PET-MAD-S 1.6 (machine-learned potential) gives Cs4Ag2PAs (space group Amm2) (+0.8% biaxial strain in the (100) plane) a volume of 36.3 Å³ per atom. PBEsol gives cubic SnMn3 (space group Fm-3m, no. 225) (remark: not the ground state) a volume of 13.7 Å³ per atom. As measured, SnMn3 (P63/mmc) has a volume of 15.77 Å³/atom (diffraction).